DFT results

| Compound | Symmetry | Case | Method | Remark | Result | measured |
|---|---|---|---|---|---|---|
| CaCu5-type LaNi5 | P6/mmm | neutral La vacancy, La-rich | r2SCAN meta-GGA | ends as Ni on La's site, 4.9 Å from a vacancy of Ni | change in total magnetic moment 3.5 μB | - |
| trigonal Li2NpBr6 | P-31m | - | r²SCAN+rVV10 | - | computed minimum direct band gap 1.75 eV | - |
| BiHgCl3 | P-1 | - | r²SCAN+rVV10 | - | EFG Vzz (Hg) -26.6 ×10²¹ V/m²; EFG asymmetry (Hg) 0.43 | - |
| CaIrO3 | Pnma | - | r2SCAN meta-GGA | - | magnetic moment per atom 0.20 μB/atom | CaIrO3 (Cmcm): saturation moment per atom 0.008 μB (polycrystal, 5 K, SQUID magnetometry) |
| trigonal SrEu2I6 | P-31m | - | r²SCAN + SOC | - | Eu orbital moment for magnetization along the c axis -0.003 μB; I orbital moment for magnetization along the c axis 0.003 μB; orbital moment μL of Eu with magnetisation parallel to [1 −1 0] -0.004 μB; orbital moment μL of I with magnetisation parallel to [1 −1 0] 0.003 μB | - |
| Pr2Ir3Ge5 | Ibam | 193Ir Mössbauer spectrum | r2SCAN meta-GGA | - | ⟨δ⟩ relative to Ir metal -0.09 mm/s | - |
| orthorhombic Ba5Nb2O10 | Cmc21 | conduction electrons | r²SCAN + SOC | - | absolute Seebeck coefficient S(T = 600 K) at doping level N = 1e+18 cm⁻³ -620 μV K⁻¹; absolute Seebeck coefficient S(T = 600 K) at doping level N = 1e+19 cm⁻³ -422 μV K⁻¹; absolute Seebeck coefficient S(T = 600 K) at doping level N = 1e+20 cm⁻³ -233 μV K⁻¹; absolute Seebeck coefficient S(T = 600 K) at doping level N = 1e+21 cm⁻³ -80 μV K⁻¹ | - |
| Ga2GeS | I-42d | - | r2SCAN meta-GGA | - | valence-band Fröhlich constant 0.468; binding energy of the hole polaron 17 meV; hole-polaron mass m_pol 0.73 m_0 | - |
| rhombohedral CoPtSn4 | R-3m | - | r2SCAN meta-GGA | - | EFG Vzz (Pt) 4.31 ×10²¹ V/m²; EFG asymmetry (Pt) 0.00 | - |
| monoclinic Bi2WO4(TeO3)2 | C2/c | tin incorporated on the bismuth sublattice (Sn_Bi), defect formation energy minimized over growth conditions | r²SCAN+rVV10 with HSE06 band edges | - | charge-state +1 formation energy (EF at the VB maximum) -0.38 eV | - |
| SnNS | P21/c | - | r²SCAN + SOC | - | Seebeck coefficient S of the undoped material at 900 K along the axis of second-highest conductivity -20 μV K⁻¹ | - |
| monoclinic C16H12I2MnN8 | C2/c | - | r²SCAN + SOC | - | orbital contribution to the Mn magnetic moment with spins oriented along [1 0 0.49] 0.018 μB; orbital contribution to the I magnetic moment with spins oriented along [1 0 0.49] 0.003 μB; orbital moment μL of Mn for b-axis magnetisation 0.010 μB; orbital moment μL of I for b-axis magnetisation 0.003 μB | - |
| B-Ta2O5 | C2/c | Nb on Ta's site, in the growth that favours it most | r²SCAN with HSE06 band edges | further charges may be stable | defect formation energy E^f for a mid-gap Fermi level 0.11 eV | - |
| tetragonal Zr2PtAl2 | P4/mbm | - | r2SCAN meta-GGA | - | EFG asymmetry (Al) 0.20 | - |
| NiCoHf metallic glass (atomic ratio Ni:Co:Hf = 59:26:15) | - | - | r2SCAN meta-GGA | a learned potential made the glass; the density missed its lab check | mean coordination by solid-angle shells 12.250; mean bond length by solid-angle shells 2.57 Å | - |
| Mo3Te2S4 | P3m1 | electrons | HSE06 + SOC | - | maximum S²σ/τ at 300 K 1.6 ×10¹⁰ W/(m K² s); maximum S²σ/τ at 600 K 4.1 ×10¹⁰ W/(m K² s); maximum S²σ/τ at 900 K 6.1 ×10¹⁰ W/(m K² s) | - |